First-principles data

Compound & Symmetry & System & experimental value & Theory & Result \\
\hline
ordered Hf$_{0.5}$Zr$_{0.5}$O$_2$ & P$\bar{4}$m2 & -1.6% uniaxial strain parallel to [110] & - & GGA-PBE & lattice constant a 3.584 Å; lattice parameter c 5.271 Å; volumetric mass density 8.185 g/cm3; mean nearest-neighbour (NN) spacing 2.065 Å; shortest bond length from O to its first coordination sphere 2.060 Å; largest O–ligand distance in the first coordination shell 2.071 Å \\
LuNi$_5$ & P6/mmm & - & a = 4.832 Å & GGA-PBE & lattice constant a 4.839 Å; lattice parameter c 3.957 Å; volumetric mass density 9.694 g/cm3; mean nearest-neighbour (NN) spacing 2.483 Å; shortest bond length from Ni to its first coordination sphere 2.420 Å; largest Ni–ligand distance in the first coordination shell 2.422 Å \\
ordered Cd$_{0.25}$Hg$_{0.75}$Se & P$\bar{4}$3m & - & - & r²SCAN & lattice constant a 6.180 Å; volumetric mass density 7.247 g/cm3; mean nearest-neighbour (NN) spacing 2.669 Å; shortest bond length from Se to its first coordination sphere 2.662 Å; largest Se–ligand distance in the first coordination shell 2.681 Å \\
ordered Hf$_{0.75}$Zr$_{0.25}$N & Cmmm & - & - & GGA-PBEsol & lattice constant a 6.374 Å; unit-cell parameter b 9.015 Å; lattice parameter c 3.186 Å; volumetric mass density 12.38 g/cm3; mean nearest-neighbour (NN) spacing 2.238 Å; shortest bond length from N to its first coordination sphere 2.223 Å \\
TiMoN$_2$ & P$\bar{6}$m2 & P$\bar{6}$m2 chemical order, 12% hetero-pairs & - & GGA-PBE & lattice constant a 2.882 Å; lattice parameter c 11.05 Å; volumetric mass density 7.178 g/cm3; mean nearest-neighbour (NN) spacing 2.152 Å \\
Eu2MgO3 & Immm & -0.8% biaxial strain in the (010) plane & - & GGA-PBEsol & lattice constant a 3.256 Å; unit-cell parameter b 4.876 Å; lattice parameter c 10.15 Å; volumetric mass density 7.752 g/cm3; mean nearest-neighbour (NN) spacing 2.266 Å; shortest bond length from Eu to its first coordination sphere 2.365 Å \\
Ba3Ti2SnO9 & Cmmm & at 10 GPa & - & r²SCAN & lattice constant a 5.617 Å; unit-cell parameter b 16.85 Å; lattice parameter c 3.983 Å; volumetric mass density 6.787 g/cm3; mean nearest-neighbour (NN) spacing 2.122 Å; shortest bond length from Ba to its first coordination sphere 2.737 Å \\
ordered Mg$_{0.5}$Zn$_{0.5}$O & R$\bar{3}$m & - & - & GGA-PBE & lattice constant a 3.037 Å; lattice parameter c 29.73 Å; volumetric mass density 5.105 g/cm3; mean nearest-neighbour (NN) spacing 2.137 Å; shortest bond length from Zn to its first coordination sphere 2.161 Å; largest Zn–ligand distance in the first coordination shell 2.171 Å \\
Fe$_6$ZnO$_8$ & Fm$\bar{3}$m & - & - & PBE+U & lattice constant a 9.432 Å \\
ScNbC$_2$ & R$\bar{3}$m & -1% isotropic strain within the (0001) plane & - & GGA-PBEsol & lattice constant a 3.144 Å; lattice parameter c 15.88 Å; volumetric mass density 5.934 g/cm3; mean nearest-neighbour (NN) spacing 2.226 Å; shortest bond length from C to its first coordination sphere 2.206 Å; largest C–ligand distance in the first coordination shell 2.288 Å \\
YSn3 & Fm-3m & at 3 GPa & - & GGA-PBEsol & lattice constant a 7.411 Å; volumetric mass density 7.261 g/cm3; mean nearest-neighbour (NN) spacing 3.209 Å; shortest bond length from Sn to its first coordination sphere 3.209 Å; largest Sn–ligand distance in the first coordination shell 3.209 Å; relative volume change -4.476 % \\
Nb$_5$C$_2$N$_3$ & Immm & -1.2% isotropic strain within the (001) plane & - & GGA-PBE & lattice constant a 3.102 Å; unit-cell parameter b 4.373 Å; lattice parameter c 16.01 Å; volumetric mass density 8.114 g/cm3; mean nearest-neighbour (NN) spacing 2.181 Å; shortest bond length from N to its first coordination sphere 2.187 Å \\
LiAgB$_2$H$_8$ & P3m1 & - & - & GGA-PBEsol & lattice constant a 4.207 Å; lattice parameter c 7.490 Å; volumetric mass density 2.090 g/cm3; mean nearest-neighbour (NN) spacing 1.350 Å \\
ordered Ni$_2$Si$_{0.5}$Ge$_{0.5}$ & P$\bar{6}$m2 & - & - & GGA-PBEsol & lattice constant a 3.926 Å; lattice parameter c 4.973 Å; volumetric mass density 8.393 g/cm3; mean nearest-neighbour (NN) spacing 2.326 Å \\
Sn$_2$Si$_4$CGe$_5$ & P1 & - & - & r²SCAN & lattice constant a 3.925 Å; unit-cell parameter b 6.797 Å; lattice parameter c 10.33 Å; volumetric mass density 4.705 g/cm3; mean nearest-neighbour (NN) spacing 2.273 Å; shortest bond length from Sn to its first coordination sphere 2.374 Å \\
ZrPtS$_4$ & P2/m & -3% isotropic strain within the (100) plane & - & PBE+D3(BJ) & lattice constant a 5.764 Å; unit-cell parameter b 3.503 Å; lattice parameter c 5.656 Å; volumetric mass density 6.038 g/cm3; mean nearest-neighbour (NN) spacing 2.441 Å; shortest bond length from Pt to its first coordination sphere 2.409 Å \\
Hf$_4$CN$_3$ & Cmmm & +0.75% uniaxial strain parallel to [010] & - & GGA-PBEsol & lattice constant a 6.392 Å; unit-cell parameter b 9.106 Å; lattice parameter c 3.191 Å; volumetric mass density 13.73 g/cm3; mean nearest-neighbour (NN) spacing 2.254 Å; shortest bond length from N to its first coordination sphere 2.258 Å \\
PtSSe & C2/m & -0.8% isotropic strain within the (001) plane & - & PBE+D3(BJ) & lattice constant a 11.30 Å; unit-cell parameter b 3.646 Å; lattice parameter c 6.378 Å; volumetric mass density 9.301 g/cm3; mean nearest-neighbour (NN) spacing 2.437 Å; shortest bond length from Se to its first coordination sphere 2.499 Å \\
RbLuSe$_2$ & R$\bar{3}$m & -1.5% uniaxial strain parallel to [0001] & unstrained RbLuSe2 (R-3m): a = 4.129, c = 23.614 Å (153 K, X-ray diffraction) & GGA-PBE & lattice constant a 4.179 Å; lattice parameter c 23.57 Å; volumetric mass density 5.845 g/cm3; mean nearest-neighbour (NN) spacing 2.990 Å; shortest bond length from Lu to its first coordination sphere 2.848 Å; largest Lu–ligand distance in the first coordination shell 2.848 Å \\
NaS (sodium disulfide) & P6$_3$/mmc & at p = 6 GPa & NaS (α, Na2O2 type, P-62m) at ambient pressure: density 2.01 g/cm³ & r²SCAN & lattice constant a 4.257 Å; lattice parameter c 9.578 Å; volumetric mass density 2.433 g/cm3; mean nearest-neighbour (NN) spacing 2.436 Å; shortest Na–X distance (X any atom) 2.680 Å \\
Sc$_2$AgCuCl$_8$ & P$\bar{4}$ & - & - & GGA-PBEsol & lattice constant a 5.587 Å; lattice parameter c 10.60 Å; volumetric mass density 2.736 g/cm3; mean nearest-neighbour (NN) spacing 2.330 Å; shortest bond length from Sc to its first coordination sphere 2.339 Å; largest Sc–ligand distance in the first coordination shell 2.350 Å \\
Hg2AsCl & P3m1 & - & - & GGA-PBE & lattice constant a 4.543 Å; lattice parameter c 7.253 Å; volumetric mass density 6.553 g/cm3; mean nearest-neighbour (NN) spacing 2.671 Å \\
AlB$_5$N$_6$ & Amm2 & - & - & rev-vdW-DF2 & lattice constant a 6.607 Å; unit-cell parameter b 2.593 Å; lattice parameter c 13.76 Å; volumetric mass density 2.325 g/cm3; mean nearest-neighbour (NN) spacing 1.476 Å \\
cubic lead titanate & Pm$\bar{3}$m & at p = 4 GPa & PbTiO3 (P4mm) at ambient pressure: density 7.9 g/cm³ (single crystal); PbTiO3 (cubic perovskite, Pm-3m) at ambient pressure: a = 3.96 Å & r²SCAN & lattice constant a 3.914 Å; volumetric mass density 8.396 g/cm3; mean nearest-neighbour (NN) spacing 2.119 Å; shortest bond length from O to its first coordination sphere 1.957 Å; largest O–ligand distance in the first coordination shell 1.957 Å; relative volume change -1.973 % \\
GeSi7 & Cm & at 1 GPa & - & GGA-PBEsol & lattice constant a 12.76 Å; unit-cell parameter b 3.849 Å; lattice parameter c 6.660 Å; volumetric mass density 2.777 g/cm3; mean nearest-neighbour (NN) spacing 2.346 Å; shortest bond length from Si to its first coordination sphere 2.336 Å \\
LiRhPtBi & F$\bar{4}$3m & at p = 3 GPa & - & GGA-PBEsol & lattice constant a 6.344 Å; volumetric mass density 13.37 g/cm3; mean nearest-neighbour (NN) spacing 2.747 Å; shortest bond length from Li to its first coordination sphere 2.747 Å; largest Li–ligand distance in the first coordination shell 2.747 Å; relative volume change -2.172 % \\
ordered WS$_{1.5}$Se$_{0.5}$ & P3m1 & - & - & r²SCAN+D3(BJ) & lattice constant a 3.200 Å; lattice parameter c 12.56 Å; volumetric mass density 8.091 g/cm3; mean nearest-neighbour (NN) spacing 2.427 Å \\
GaSb & R-3m & at 2 GPa & GaSb (F-43m) at ambient pressure: density 5.6137 g/cm³ (single crystal, 298 K) & r²SCAN & lattice constant a 3.295 Å; lattice parameter c 14.62 Å; volumetric mass density 6.941 g/cm3; mean nearest-neighbour (NN) spacing 3.091 Å; ⟨d⟩ from the Ga site to its 12 NNs 3.193 Å \\
Li2TaNbO6 & R3 & R3 order with 70% unlike pairs & - & LDA & lattice constant a 5.079 Å; lattice parameter c 13.69 Å; volumetric mass density 6.253 g/cm3; mean nearest-neighbour (NN) spacing 1.921 Å \\
Tl2SbBi & P4/mmm & -1% uniaxial strain along [001] & - & GGA-PBEsol & lattice constant a 4.752 Å; lattice parameter c 5.127 Å; volumetric mass density 10.61 g/cm3; mean nearest-neighbour (NN) spacing 3.360 Å; shortest bond length from Tl to its first coordination sphere 3.360 Å; largest Tl–ligand distance in the first coordination shell 3.495 Å \\
Bi$_3$Se$_4$ & R$\bar{3}$m & - & a = 4.29, c = 41.1 Å & PBE+D3(BJ) & lattice constant a 4.324 Å; lattice parameter c 36.71 Å; volumetric mass density 7.900 g/cm3; mean nearest-neighbour (NN) spacing 2.913 Å; shortest bond length from Se to its first coordination sphere 2.867 Å; largest Se–ligand distance in the first coordination shell 3.147 Å \\
MgZn$_2$In$_2$O$_6$ & R3m & +0.8% isotropic strain within the (0001) plane & - & GGA-PBEsol & lattice constant a 3.447 Å; lattice parameter c 41.35 Å; volumetric mass density 5.627 g/cm3; mean nearest-neighbour (NN) spacing 2.004 Å; shortest bond length from Zn to its first coordination sphere 1.942 Å; largest Zn–ligand distance in the first coordination shell 2.064 Å \\